Calculated properties

Crystal; Symmetry; Case; Method; Remark; Result; experiment
niobium tungsten molybdenum selenide Nb2WMoSe8; P-6m2; -; r²SCAN+D3(BJ)-ATM; -; near-Fermi-level density of states (DOS, window half-width ≈ 0.4 eV) 0.393 states/eV per atom; -
zirconium titanium nitride ZrTiN; Pmmn; C-on-N substitution (CN), 1 in 8; DFT-PBEsol; -; near-Fermi-level density of states (DOS, window half-width ≈ 0.4 eV) 0.688 states/eV per atom; -
Au4Ag intermetallic; C2/m; Cd-on-Au substitution (CdAu), 1 in 24; DFT-HSE06; doubtful: it includes the strain energy of another functional's geometry; substitutional energy -0.51 eV; -
AsBaCaCdP; Cmc21; -; r²SCAN+rVV10; -; calculated bandgap energy 1.18 eV; -
Sr3CoPtO6; R-3c; -; r²SCAN+rVV10; doubtful: the run may have ended in a false, metastable or unconverged electronic or spin state; "calculated maximum gap around the Fermi energy 1.572 eV; calculated HOMO-LUMO energy gap ΔE_HL 0.000 eV"; -
Fe4CoAl2; R-3m; (0001) surface, 11.5 Å film; DFT-PBEsol; -; "near-Fermi-level density of states (DOS, window half-width ≈ 0.2 eV) 0.764 states/eV per atom; spin polarisation near the Fermi level 5.13 %; highest spin magnetic moment among all atomic sites 2.598 μB"; -
cadmium zinc selenide Cd2ZnSe3; Cmc21; (110)-oriented surface, 12.3 Å film; PBEsol+D3; -; calculated direct gap E_g,dir 1.363 eV; bulk Cd2ZnSe3 (alloy, P63mc): band gap 1.99 eV (295 K, photoluminescence)
TiWO3; C2/m; (100) surface, 10.4 Å film; DFT-PBEsol; -; surface energy 1.35 J m⁻²; -
HfPt3S2Se6; Cm; neutral Se monovacancy (VSe) (site 4 of 6), 24-atom cell, from the pure elements; DFT (LDA); doubtful: it includes the strain energy of another functional's geometry; energy of formation 2.43 eV; -
BaMnRhP2; I-4m2; (100) surface, 5.9 Å film; DFT-r2SCAN; -; "near-Fermi-level density of states (DOS, window half-width ≈ 0.2 eV) 0.315 states/eV per atom; spin polarisation near the Fermi level -5.91 %; highest spin magnetic moment among all atomic sites 3.518 μB"; -
Y5CuTe4; I4/m; Ag substituting for Cu, 1 in 4; DFT-HSE06; -; substitutional energy -0.05 eV; -
SrIrNiZn intermetallic; R3m; neutral native Ni interstitial (Ni_{i}), 32-atom cell; DFT-HSE06; -; near-Fermi-level density of states (DOS, window half-width ≈ 0.4 eV) 0.390 states/eV per atom; -
CaLa2Ag6 intermetallic; P6/mmm; -; DFT-HSE06; -; near-Fermi-level density of states (DOS, window half-width ≈ 0.2 eV) 0.624 states/eV per atom; -
Hf3Fe8Ga intermetallic; Cm; neutral Fe monovacancy (VFe) (site 2 of 4), 36-atom cell, from the pure elements; DFT-PBEsol; -; energy of formation 2.78 eV; -
Zr4Ti2NbBi intermetallic; Amm2; -; DFT-r2SCAN; -; cell volume per atom 21.2 Å³/atom; -
WSnS2Se2; -; Te substituting for Se (2-fold site) in a sheet, 8.33% Te; DFT (LDA); -; near-Fermi-level density of states (DOS, window half-width ≈ 0.4 eV) 0.395 states/eV per atom; -
Ti8Fe6IrRh intermetallic; I4/mmm; -; DFT-r2SCAN; doubtful; calculated bandgap energy 0.00 eV; -
Cs2H2S4Th (110); P-1; 13.1 Å film; DFT-r2SCAN; -; electron affinity χ 1.93 eV; -
AlAsSZn; R3m; -; DFT (LDA); -; m_e* 0.15 mₑ; -
MgScTa intermetallic; Fmm2; -; DFT-PBEsol; doubtful: the average over energy may be far from the value at the Fermi level itself, and can even change the other way; near-Fermi-level density of states (DOS, window half-width ≈ 0.4 eV) 0.692 states/eV per atom; -
InAlBP3; P3m1; Ge substituting for P (next to 1 B), 1 in 27; DFT-r2SCAN; -; substitutional energy 2.34 eV; -
NbMoS2Se2; C2/m; -; HISS; -; near-Fermi-level density of states (DOS, window half-width ≈ 0.4 eV) 0.309 states/eV per atom; -
Mg3YSc3 intermetallic; P63/m; (0001)-oriented surface, 7.8 Å film; DFT-PBEsol; -; electron work function 3.68 eV; -
Al2NP; P-4m2; neutral Cu interstitial, 32-atom cell, from the pure elements; DFT-PBEsol; -; energy of formation 1.03 eV; -